When CdLi2GeS4 (Pmn21) is measured, the band gap is 3.1 eV (powder, diffuse reflectance).
Q: What does r²SCAN+rVV10 give for orthorhombic CdLi$_{2}$GeS$_{4}$ [Pmn2$_{1}$]?
A: The calculated band gap is 2.84 eV.

Task: estimate the hybrid DFT (HSE06) result for trigonal PdAg$_{2}$Cl$_{6}$ [P-31m].
Answer: calculated band gap 1.70 eV

Q: What does hybrid DFT (HSE06) give for rhombohedral BiK$_{3}$F$_{6}$ [R3]?
A: The calculated band gap is 6.31 eV.

Q: What does hybrid DFT (HSE06) give for monoclinic Mn$_{2}$CO$_{3}$F$_{2}$ [C2]?
A: The calculated band gap is 4.63 eV.

Task: estimate the hybrid DFT (HSE06) result for orthorhombic AuAsTe [P2$_{1}$2$_{1}$2$_{1}$].
Answer: calculated band gap 0.89 eV

Q: What does DFT (r2SCAN) give for tetragonal VCu$_{2}$TlO$_{4}$ [P4$_{2}$/m]?
A: The calculated band gap is 1.43 eV.

Task: estimate the hybrid DFT (HSE06) result for rhombohedral silver chromium disulfide [R-3m].
Answer: calculated band gap 1.80 eV

Q: What does hybrid DFT (HSE06) give for tetragonal CsCl$_{2}$F [P4/mmm]?
A: The calculated band gap is 4.10 eV.

In the lab, LiCuS (phase not stated) shows an optical gap of 2.5 eV (assuming forbidden direct transition, sputtered film, optical transmission and reflection).
Task: estimate the hybrid DFT (HSE06) result for LiCuS [Cmme].
Answer: calculated band gap 2.25 eV

Task: estimate the hybrid DFT (HSE06) result for hexagonal NaRb$_{2}$P [P6$_{3}$/mmc].
Answer: calculated band gap 0.83 eV

Task: estimate the HSEsol result for trigonal MoHg$_{2}$Se$_{2}$ [P3m1].
Answer: calculated band gap 0.36 eV

Experiment gives UCoGe (Pnma) a band gap of 0 eV (a metal, no gap).
Task: estimate the DFT (r2SCAN) result for UCoGe [Pnma].
Answer: calculated band gap 0.00 eV

Task: estimate the DFT (r2SCAN) result for orthorhombic AlAg$_{2}$BS$_{4}$ [P222$_{1}$].
Answer: calculated band gap 2.44 eV

Task: estimate the hybrid DFT (HSE06) result for orthorhombic ThLaTe$_{2}$Cl$_{3}$ [Cmcm].
Answer: calculated band gap 0.09 eV

Task: estimate the GW (G₀W₀@r²SCAN) result for SiPS2 [P2/m] (start: r²SCAN).
Answer: calculated band gap 2.66 eV

Experimentally, Nb2O5 (phase not stated) has a band gap of 3.4 eV (approximate).
Q: What does hybrid DFT (HSE06) give for B-Nb2O5 [C2/c]?
A: The calculated band gap is 4.07 eV.

Task: estimate the r²SCAN+rVV10 result for NiPdAs [P-62m].
Answer: calculated band gap 0.00 eV

As measured, MnI2 (P-3m1) has a band gap of 4.4 eV (film, 1 layer, scanning tunnelling microscopy and spectroscopy).
Q: What does r²SCAN+U give for CdI2-type manganese diiodide?
A: The calculated band gap is 2.92 eV.

Task: estimate the r²SCAN+rVV10 result for rhombohedral TaSn$_{2}$ScO$_{6}$ [R3m].
Answer: calculated band gap 2.99 eV

Task: estimate the hybrid DFT (HSE06) result for Al9O3N7 [R3m].
Answer: calculated band gap 2.81 eV

Q: What does r²SCAN+rVV10 give for monoclinic Li$_{5}$GeN$_{3}$ [C2/m]?
A: The calculated band gap is 3.14 eV.

Q: What does DFT (r2SCAN) give for Mn3Ir8Al5 [Pm-3m]?
A: The calculated band gap is 0.00 eV.

Task: estimate the DFT-PBE result for monoclinic MnSbO$_{3}$ [C2/c].
Answer: calculated band gap 0.00 eV

Q: What does hybrid DFT (HSE06) give for Cs2HgF4 [I4/mmm]?
A: The calculated band gap is 3.72 eV.

Task: estimate the DFT-PBE result for monoclinic Ni$_{3}$WP$_{2}$ [P2$_{1}$/m].
Answer: calculated band gap 0.00 eV

Task: estimate the hybrid DFT (HSE06) result for cubic iron trifluoride [Im-3].
Answer: calculated band gap 5.56 eV

Task: estimate the HSE06 with spin-orbit coupling result for tetragonal bismuth zinc titanate [P4mm].
Answer: calculated band gap 2.06 eV

Q: What does hybrid DFT (HSE06) give for trigonal ZrYO$_{2}$N [P-3m1]?
A: The calculated band gap is 3.25 eV.

Task: estimate the r²SCAN+D4 result for monoclinic SBrF$_{8}$As [P2$_{1}$].
Answer: calculated band gap 4.69 eV

Q: What does HSEsol give for hexagonal Lu$_{2}$TlFrSe$_{4}$ [P-6m2]?
A: The calculated band gap is 2.01 eV.

Task: estimate the an optimally tuned hybrid with spin-orbit coupling result for rhombohedral LuRbO$_{2}$ [R-3m].
Answer: calculated band gap 5.97 eV

Q: What does hybrid DFT (HSE06) give for tetragonal BiAcBa$_{2}$O$_{6}$ [I4/m]?
A: The calculated band gap is 3.58 eV.